vdW-DF run on cubic PbHfO3 (Pm-3m) finished: computed smallest direct gap = 2.610 eV [expt.: PbHfO3 (perovskite, Pbam): band gap 3.4 eV (optical measurement)]
GLLB-SC run on SbNbC₂, 2D slab, +2.4% uniaxial strain in its plane, at right angles to a shortest lattice vector, other dimensions held finished: computed smallest direct gap = 2.279 eV
HSE06 run on anatase-type ZrO₂ finished: computed smallest direct gap = 5.773 eV [expt.: ZrO2 (monoclinic, P21/c): smallest direct gap 5.3 eV (electron energy loss spectroscopy)]
B3LYP run on B1 PbTe finished: computed smallest direct gap = 1.762 eV [expt.: smallest direct gap 0.32 eV (rocksalt, 300 K, direct)]
GW (G0W0@LDA) run on B1 CsBr, -3% biaxial strain in the (001) plane finished: computed smallest direct gap = 6.612 eV [expt.: unstrained CsBr (Pm-3m): band gap 7.3 eV]
r2SCAN run on Mg3ZnO4 (Pm-3m), at 10 GPa finished: computed smallest direct gap = 4.787 eV
HSE06@PBE run on Sn3GeO4 (Cm), +2% uniaxial strain along [001] finished: computed smallest direct gap = 2.361 eV
HSE06@PBE run on monoclinic AlNbO4 (C2/m) finished: computed smallest direct gap = 5.821 eV
HSE06@PBE run on In₂PAs (#216), -0.8% biaxial strain in the (001) plane finished: computed smallest direct gap = 0.815 eV
r2SCAN run on ilmenite-type SnMnO₃ (#148) (remark: doubtful) finished: computed smallest direct gap = 1.021 eV
HSE06@PBE run on GaTe, 2D slab finished: computed smallest direct gap = 2.726 eV
PBE run on Sn₂GeSiO₈ (#47), +2% biaxial strain in the (100) plane finished: computed smallest direct gap = 0.807 eV
PBE0 run on KNaCl2 (P-3m1) finished: computed smallest direct gap = 6.997 eV
HSEsol run on Pb2BeS2Se (P3m1) finished: computed smallest direct gap = 1.482 eV
HSE03 run on YScB2O6 (R-3), +1% biaxial strain in the (0001) plane finished: computed smallest direct gap = 6.218 eV
SCAN run on InGaN₂ (#166) finished: computed smallest direct gap = 0.875 eV [expt.: In0.5Ga0.5N (alloy, wurtzite, P63mc): band gap 1.75 eV (film, 295 K, optical absorption)]
PBEsol0 run on TiSiO4 (P2), at 5 GPa finished: computed smallest direct gap = 6.248 eV
revPBE+D3(BJ) run on CsPbCl2Br (P4/mmm) finished: computed smallest direct gap = 1.958 eV [expt.: CsPbCl2Br (alloy, Pnma): band gap 2.88 eV]
LDA run on BaCdPF (P4/nmm), +4.5% biaxial strain in the (001) plane, other dimensions held finished: computed smallest direct gap = 0.751 eV
PBE0@PBE run on CdZn₄MgSe₆ (#5) finished: computed smallest direct gap = 3.027 eV
HSE06 run on Pb₃RbCs₂I₉ (#164) finished: computed smallest direct gap = 1.964 eV
HSE06@PBE run on TeSe₅ (#5) finished: computed smallest direct gap = 0.651 eV
r2SCAN run on BaCs₄Br₆ (#167) finished: computed smallest direct gap = 4.899 eV
GW (G0W0@PBE) run on LiNaClBr (#160) finished: computed smallest direct gap = 7.000 eV